SnSe (tin selenide) (P63mc) was studied in LDA, where its theoretical minimum vertical band gap equals 0.279 eV. Experiment gives SnSe (orthorhombic layered, Pnma) a smallest direct gap of 1.06 eV (single crystal, 300 K, spectroscopic ellipsometry).

Within HISS, Pb2HfTiO6 (Fm-3m) is found to have a theoretical minimum vertical band gap of 4.158 eV and a harmonic mean of the directional hole effective masses of 0.452 m_0.

SrPdCl6 (R-3m) was studied in HSE06+D3 (remark: doubtful: it relaxed to a cell whose proportions differ from the given one's by over 8%), where its theoretical minimum vertical band gap equals 2.124 eV.

NbIrPb (F-43m) was studied in r²SCAN, where its theoretical minimum vertical band gap equals 1.449 eV.

Within TASK, ordered Sn0.375Ge0.625Se (P1) is found to have a theoretical minimum vertical band gap of 1.516 eV.

MgCdZn4O6 (P3) ((0001) plane strained biaxially by +3%, remaining dimensions unchanged) was studied in HSE06, where its theoretical minimum vertical band gap equals 2.445 eV and its average in-plane stress (tensile positive) equals 8.161 GPa.

Within HSE06, ZnGaF5 (Immm) (ε_[100] = -1.5%, uniaxial) is found to have a theoretical minimum vertical band gap of 6.735 eV and a uniaxial stress (+ tensile, − compressive) of -3.218 GPa.

Within GW (G0W0@PBEsol), Cs2LiNF6 (Fm-3m) is found to have a theoretical minimum vertical band gap of 5.313 eV.

Ga4AlAsP4 (Imm2) was studied in PBEsol, where its theoretical minimum vertical band gap equals 1.337 eV.

Within HSE06+D3, Ne (Fm-3m) (remark: doubtful: the pseudopotential, basis or grid may have caused an error) is found to have a theoretical minimum vertical band gap of 14.71 eV, a harmonic mean of the directional hole effective masses of 5.473 m_0, a G_VRH of 2.28 GPa, a Hill-averaged Young's modulus of 5.94 GPa, a single-crystal elastic constant C11 of 6.92 GPa and a single-crystal elastic constant C12 of 4.02 GPa. Experimentally, Ne (Fm-3m) has a band gap of 21.58 eV (at an unstated temperature, by optical transmission, on a film).

Within r2SCAN+rVV10, KAuCdS2 (P2/c) (using the KAuCdSe2 cell parameters) is found to have a theoretical minimum vertical band gap of 2.611 eV.

BaYSe2H (P4/mmm) (using the BaYSe2F cell parameters) was studied in CAM-B3LYP, where its theoretical minimum vertical band gap equals 5.531 eV.

Within GW (G0W0@PBE), ordered Ga0.6Al0.4As (I-4m2) (ε_[100] = +3%, uniaxial) (remark: doubtful: the k-mesh, or the interpolation on it, may be too coarse) is found to have a theoretical minimum vertical band gap of 1.532 eV. As measured, Ga0.6Al0.4As (alloy, F-43m) has a band gap of 1.92 eV (film, 296 K, band-edge photoluminescence peak energy, composition by AES).

Within HSE06, BaPbAg2Te2F2 (P4mm) is found to have a theoretical minimum vertical band gap of 1.885 eV.

CH4N2Se (Pnma) (using the CH4N2S cell parameters) was studied in DD-RSH-CAM, where its theoretical minimum vertical band gap equals 5.617 eV.

Zn3S2Se (P63mc) (at p = 2 GPa) was studied in LDA, where its theoretical minimum vertical band gap equals 1.529 eV.

Within r²SCAN, Be3Zn3S4Te2 (P3m1) (+1.5% biaxial strain in the (0001) plane) is found to have a theoretical minimum vertical band gap of 1.843 eV.

YSc3In2N6 (Amm2) (biaxial ε∥ = -3.6%, (001) plane) was studied in HSE06, where its theoretical minimum vertical band gap equals 2.065 eV.

Within r²SCAN, Bi2SO5 (P1) is found to have a theoretical minimum vertical band gap of 3.131 eV.

Within SOGGA, LaCdPS (R-3m) (strained +1.8% in shear between [0001] and [1-100]) is found to have a theoretical minimum vertical band gap of 0.820 eV.

Within HSE06, Zn3N2 (zinc nitride) (P63/mmc) is found to have a theoretical minimum vertical band gap of 0.489 eV. As measured, Zn3N2 (Ia-3) has a band gap of 0.99 eV (film, optical gaps extrapolated to remove the Moss-Burstein shift).

BaGa2HfO6 (R-3) was studied in r²SCAN, where its theoretical minimum vertical band gap equals 4.192 eV.

Within HSE06+D3(BJ), InGa3Tl4Se8 (P3m1) (biaxial ε∥ = -0.5%, (0001) plane) is found to have a theoretical minimum vertical band gap of 0.571 eV.

Within PBEsol, FrK2AgAu2Bi2 (C2/m) is found to have a theoretical minimum vertical band gap of 0.581 eV.